Simulation summary

Formula & Symmetry & Case & Method & Pourbaix decomposition energy at pH 7 and 0.8 V [eV/atom] & Fraction of non-O, non-H atoms dissolved or released as gas at pH 7 and 0.8 V [%] & PBR based on oxygen-containing solid products (pH 7, 0.8 V) \\
\hline
GdBi2O4Br & P4/mmm, tetragonal & pH: 7 & a Pourbaix diagram (r²SCAN+rVV10, with tabulated energies of ions and oxides) & 0.00 & 0.0 & 0.0 \\